DFT results

SnGeSi6 in Pmm2, +3% shear strain between [010] and [001] / GFN1-xTB (tight binding) (remark: without LO-TO splitting) / maximum zone-center phonon frequency (no LO-TO splitting) 461 cm⁻¹
Pb5STe4 in R3m / MS1 / average electron effective mass 0.40 m0
CsNdS2 in P63/mmc, +3% biaxial strain in the (0001) plane / DFT-r2SCAN / average volume per atom 32.5 Å³/atom
Ag1 In1 Na2 Se2 in P-6m2 / DFT-r2SCAN / calculated density 4.966 g/cm^3 / mean nearest-neighbour distance 2.987 Å / a 4.915 Å / c lattice constant 6.817 Å / ⟨d⟩ from the In site to its 3 NNs 2.838 Å
Ba2 I1 N2 in C2/c / DFT-PBEsol (remark: without LO-TO splitting) / maximum zone-center phonon frequency (no LO-TO splitting) 1306 cm⁻¹
Bi1 Mn4 Rh4 Sb3 in P-43m / DFT-HSE06 / average volume per atom 19.5 Å³/atom
CaBi2HfO6 in R3, -3.6% biaxial strain in the (0001) plane / MACE-MPA-0 (machine-learned potential) / average volume per atom 14.8 Å³/atom
Al4 Ir5 Mo2 Ru1 in I4/mmm, +1.6% uniaxial strain along [100], other dimensions held / PET-MAD-S 1.6 (machine-learned potential) / ΔE vs. the undeformed cell 4.186 meV/atom / uniaxial stress σ (positive in tension) 5.930 GPa
Al1 In1 Sc4 in P-6m2 / DFT-PBEsol / minimum optical phonon frequency ω_min at the Γ point (imaginary modes negative) 76.90 cm⁻¹ / ρ_ab (phonon-limited, 300 K) 112.5 μΩ·cm / phonon-limited resistivity along the c axis at 300 K 46.63 μΩ·cm / total EPC strength λ 0.472 / electron mean free path (EMFP) at 300 K 2.006 nm
Ca2Hf3O8 in C2/m / r2SCAN+D3(BJ)-ATM / theoretical band-gap energy 4.73 eV
F2 Mn2 O1 Sr2 Te2 in I4/mmm / vdW-DF2 / average volume per atom 21.6 Å³/atom
MgZn4S2Se3 in R3m / DFT-PBEsol / average volume per atom 21.8 Å³/atom
O6 V2 Zn1 in Amm2, +1% biaxial strain in the (001) plane / DFT-PBEsol (remark: without LO-TO splitting) / maximum zone-center phonon frequency (no LO-TO splitting) 1064 cm⁻¹; vs expt.: unstrained O6 V2 Zn1 (C2/m): highest zone-centre phonon = 914 cm⁻¹ (powder, Raman)
Mo1 S3 Ta1 Te1 in P3m1, +2% biaxial strain in the (0001) plane / r2SCAN+D3(BJ) / out-of-plane strain ε_⊥ for the (0001) orientation -0.728 %
As4 Nb1 Ta3 in C2 / DFT-HSE06 / ΔE_mix vs. I41md TaAs and I41md NbAs -1.735 meV/atom
Cu1 Ge2 Mn1 Sc1 in I-4m2 / PET-OMat-S (machine-learned potential) / formation energy from the elements -0.36 eV atom⁻¹
Ag1 Bi1 Br6 Li2 in R3, +3% biaxial strain in the (0001) plane / DFT-PBEsol / ΔE vs. the undeformed cell 5.512 meV/atom / average in-plane stress (tensile positive) 1.071 GPa
A-type Gd2O3, +3.38% shear strain between [1-100] and [0001] / PBEsol+D3(BJ)+U / net magnetic moment μ 2.80 μ_B/atom
Mo9 Nb1 W2 in Immm, +0.75% biaxial strain in the (010) plane / DFT-PBEsol / density of states within about 0.4 eV of the Fermi energy 0.585 states/eV per atom / ΔE vs. the undeformed cell 2.356 meV/atom / average in-plane stress (tensile positive) 3.375 GPa
C6 Mo1 Ta2 V3 in P4mm / PBEsol+DMFT / largest persistent d-electron local moment in the paramagnet 0.181 μ_B / largest instantaneous d-electron local moment 1.777 μ_B / quasiparticle mass renormalisation 1.189
Bi4 K1 Rb3 Sr4 in I4mm, +2.4% biaxial strain in the (001) plane / DFT-HSE06 / out-of-plane strain ε_⊥ for the (001) orientation -2.244 %
BaCaS2 in R-3m / DFT-PBEsol / theoretical minimum direct energy gap 2.356 eV
Au4 K4 S1 Se3 in Pm / DFT-HSE06 (remark: doubtful: it includes the strain energy of another functional's geometry) / ΔE_mix vs. Pnma KAuS and Pnma KAuSe -0.156 meV/atom
Ag2 Ga2 S3 Te1 in C2, -1.5% biaxial strain in the (001) plane / DFT (LDA) / average volume per atom 22.1 Å³/atom
CuInSn in P4/nmm / DFT-PBEsol / average volume per atom 21.1 Å³/atom
Rh6ZnAgGa4 in I4/mmm / PET-OMat-S (machine-learned potential) / formation energy from the elements -0.51 eV atom⁻¹
Au1 V1 in Cmmm / PET-OMAD-S (machine-learned potential) / formation energy from the elements 0.02 eV atom⁻¹
ZrTiGeS6 in P3m1 / r2SCAN+D3(BJ) / theoretical minimum direct energy gap 0.767 eV
Co1 Pt1 W1 in Imm2, -2% uniaxial strain along [010] / DFT (LDA) / density of states within about 0.2 eV of the Fermi energy 0.758 states/eV per atom / average band velocity magnitude at E_F 4.008 10⁵ m/s / ΔE vs. the undeformed cell 3.657 meV/atom / uniaxial stress σ (positive in tension) -4.470 GPa
Ag5 Ni1 in Cmmm, +0.75% biaxial strain in the (001) plane / DFT-PBEsol / density of states within about 0.2 eV of the Fermi energy 0.385 states/eV per atom / ΔE vs. the undeformed cell 0.499 meV/atom / average in-plane stress (tensile positive) 0.609 GPa
Al2 P1 Sb1 in R3m, +2.4% biaxial strain in the (0001) plane / DFT-PBEsol / ΔE vs. the undeformed cell 11.72 meV/atom / average in-plane stress (tensile positive) 3.092 GPa
CuHg2InTe4 in Cm / MACE-MPA-0 (machine-learned potential) / average volume per atom 34.1 Å³/atom